Calculated properties

Calculations on Ga2Zr5N3 (#166) with DFT-r2SCAN yield a V/N of 15 Å^3/atom.
With r2SCAN+rVV10, we obtain for AgCu2AsTe4 (#121) a magnetic moment of 0.0 Bohr magnetons per atom.
With r2SCANh, we obtain for Lu15AlO16Se8 (Cm) a formation energy of -3.3 eV/atom.
With DFT-r2SCAN, we obtain for samarium sesquitelluride (#62) a formation energy of -1.7 eV/atom.
Calculations on K2ZnSe2 (#72) with DFT-r2SCAN yield a STH level depth of 0.88 eV and a hole self-trapping energy of 0.205 eV.
Calculations on H10B2N2 (Pc) with DFT-r2SCAN yield a D_calc of 0.94 g/cc, an energy above the convex hull of competing phases of 54 meV per atom and a cohesive energy Ec of 3.58 eV/atom.
With DFT-HSE06, we obtain for Ba2Ti3Ta4O18 (P21/c) a calculated energy gap of 4.6 eV.
Experiment gives ZnAl2O4 (Fd-3m) a density of 4.58 g/cm³ (spinel, specific gravity). With r2SCAN0, we obtain for ZnAl2O4 spinel (Fd-3m) a calculated Eg (direct) of 7.33 eV, a D_calc of 4.70 g/cc and an energy above the convex hull of competing phases of -70 meV per atom.
Calculations on the (10-10) surface of 4H-ZnS (P63mc) with DFT-r2SCAN yield a surface formation energy of 0.6 J m⁻².
Calculations on CaHoCd4 (#71) with DFT-r2SCAN yield a formation energy of -0.4 eV/atom.
Calculations on Y2Ni3Si5 (#72) with DFT-r2SCAN yield a formation energy of -0.8 eV/atom.
With r2SCAN+U, we obtain for Ca3Ni4V(SO4)8 (C2/m) (remark: the magnetic order is undecided) a magnetic moment of 0.1 Bohr magnetons per atom.
Calculations on TiTaN (P4/nmm) with r2SCAN+rVV10 yield a D_calc of 10.69 g/cc, an energy above the convex hull of competing phases of 59 meV per atom, a cohesive energy Ec of 7.29 eV/atom and a density of states at the Fermi level of 0.40 per eV per atom.
Calculations on Ti4CuN2 (R-3m) with DFT-r2SCAN yield a formation energy of -1.2 eV/atom.
Calculations on W7Mo5 (#65) with DFT-r2SCAN yield a magnetic moment of 0.0 Bohr magnetons per atom.
Calculations on La5Sn2Bi2 (#64) with DFT-r2SCAN yield a shear modulus G of 23 GPa and a Young's modulus of 59 GPa.
With r2SCAN+rVV10, we obtain for the (010) surface of HfNb2C2 (#71) a work function φ of 3.9 eV.
Calculations on BaRhSn4 (#63) with DFT-r2SCAN yield a shear modulus G of 26 GPa and a Young's modulus of 69 GPa.
With DFT-r2SCAN, we obtain for the (331) surface of Pt7In (#225) a surface formation energy of 1.7 J m⁻².
Measurements on Sr2ZnGe2O7 (P-421m) find a band gap of 4.31 eV (powder, 295 K, diffuse reflectance). Calculations on melilite-type Sr2ZnGe2O7 with DD-r2SCANH with spin-orbit coupling yield a calculated energy gap of 6.8 eV.
With DFT-r2SCAN, we obtain for the (001) surface of orthorhombic lanthanum copper oxide a surface formation energy of 1.0 J m⁻².
Calculations on Y5AsTe4 (#139) with r2SCAN+rVV10 yield a shear modulus G of 36 GPa and a Young's modulus of 93 GPa.
With DFT-r2SCAN, we obtain for Sc2Ti2O7 (C2/m) a shear modulus G of 52 GPa and a Young's modulus of 139 GPa.
Calculations on the (01-12) surface of Ti2V2C3 (#166) with r2SCAN+rVV10 yield a surface formation energy of 3.0 J m⁻².
Calculations on CoZn4 (#87) with r2SCAN+rVV10 yield a shear modulus G of 55 GPa and a Young's modulus of 145 GPa.
With DFT-r2SCAN, we obtain for Ba2AgTe4 (#115) a magnetic moment of 0.0 Bohr magnetons per atom.
Calculations on HfPt8 (#139) with DFT-r2SCAN yield a calculated energy gap of 0.0 eV.
With DFT-r2SCAN, we obtain for the (331) surface of half-Heusler HfRuSb a surface formation energy of 1.6 J m⁻².
Calculations on the (20-1) surface of PtIn (#12) with DFT-r2SCAN yield a work function φ of 4.4 eV.
As measured, CuInTe2 (I-42d) has a formation enthalpy of -107.1 kJ/mol. Calculations on copper indium ditelluride (#122) (non-spin-polarized) with HSE06+D3 yield a formation energy of -0.3 eV/atom.
With DFT-r2SCAN, we obtain for Al53SbN54 (#146) a D_calc of 3.37 g/cc, an energy above the convex hull of competing phases of 39 meV per atom and a cohesive energy Ec of 5.74 eV/atom.
With DFT-r2SCAN, we obtain for Ge2Nb2O7 (P21) a magnetic moment of 0.0 Bohr magnetons per atom.